hexagonal Co₂IP (space group #187) was studied in PET-OMat-S (machine-learned potential), where its ΔH_f equals 0.00 eV atom⁻¹.
orthorhombic FeGeSi (space group #46) (antiferromagnetic order between adjacent (100) planes) was studied in DFT-PBEsol, where its maximum local spin moment equals 0.000 μ_B and its E − E_FM (reference started ferromagnetic) equals 72.22 meV per Fe atom.
Within PBE+D3, luzonite-type As₄GaIn₃ (space group #215) is found to have a ΔH_f of -0.27 eV atom⁻¹.
Within DFT-PBE, orthorhombic Nd₄O₈PbSr (space group #38) is found to have a magnetic moment of 0.86 μB/atom.
L12 MnPt₃ was studied in SevenNet-0 (machine-learned potential), where its VRH shear modulus G equals 42.59 GPa, its isotropic Young's modulus in the Voigt–Reuss–Hill (VRH) scheme equals 120.1 GPa, its C11 equals 265.2 GPa, its C12 equals 200.9 GPa, its C44 equals 51.44 GPa and its VRH Poisson's ratio equals 0.410.
Within DFT-PBEsol, cubic Co₅Mn₃ (space group #229) is found to have a mass per unit volume of 8.629 g/cm3, a nearest-neighbor distance averaged over all atoms of 2.431 Å, a unit cell dimension a of 5.613 Å and a ⟨d_NN⟩ (Co site, 8-fold coordination) of 2.431 Å.
alpha-quartz silicon(IV) oxide (-1% biaxial strain parallel to (0001)) was studied in DFT-PBE, where its elastic strain energy equals 0.999 meV atom⁻¹ and its average in-plane stress (σ_xx + σ_yy)/2 (tensile > 0) equals -0.801 GPa.
orthorhombic Ge₂O₆Sn (space group #21) (at the lattice parameters of TiGe₂O₆) was studied in DFT-PBEsol (remark: without LO-TO splitting), where its highest-frequency Γ mode without LO–TO splitting equals 1032 cm⁻¹.
tetragonal O₆PbSrTi₂ (space group #121) was studied in DFT (r2SCAN), where its cell volume per atom equals 12.1 Å^3/atom.
Within GFN1-xTB (tight binding), InGaN2 (space group P3m1) (-1.5% uniaxial strain along [11-20], other dimensions held) (remark: without LO-TO splitting) is found to have a highest-frequency Γ mode without LO–TO splitting of 474 cm⁻¹.
Within DFT-PBEsol, hexagonal Ge₂TiZr (space group #187) is found to have a minimum optical phonon frequency ω_min at the Γ point (imaginary modes negative) of 76.00 cm⁻¹.
Within DFT-PBE, cubic K₂NbO₆V (space group #225) is found to have a cell volume per atom of 12.1 Å^3/atom.
orthorhombic HfO₈TiV₂ (space group #35) was studied in PET-OMat-S (machine-learned potential) (remark: without LO-TO splitting), where its highest-frequency Γ mode without LO–TO splitting equals 767 cm⁻¹.
Within PW91, orthorhombic CNRuW (space group #25) is found to have a D(E) averaged from about 0.2 eV below to about 0.2 eV above E_F of 0.749 states/eV per atom and a mean magnitude of the group velocity on the Fermi surface of 3.075 10⁵ m/s.
MnP-type nickel monosilicide (space group #62) (at a pressure of 15 GPa) was studied in DFT-PBEsol, where its unit cell dimension a equals 4.982 Å, its lattice parameter b equals 3.324 Å, its unit cell dimension c equals 5.311 Å, its mass per unit volume equals 6.554 g/cm3, its nearest-neighbor distance averaged over all atoms equals 2.229 Å and its shortest bond length from Si to its first coordination sphere equals 2.229 Å. As measured, NiSi (B31 (MnP type), Pnma) at ambient pressure has a density of 5.86 g/cm³. As measured, NiSi (Pnma) has a = 5.186, b = 3.331, c = 5.625 Å (powder X-ray diffraction, on the paper's own axes).
Within revTPSS, trigonal Co₂Ni₃Pd (space group #156) (-4.5% biaxial strain parallel to (0001)) is found to have a D(E) averaged from about 0.2 eV below to about 0.2 eV above E_F of 1.041 states/eV per atom, a spin polarization ratio near the Fermi energy of -69.77 % and a maximum local spin moment of 1.746 μ_B.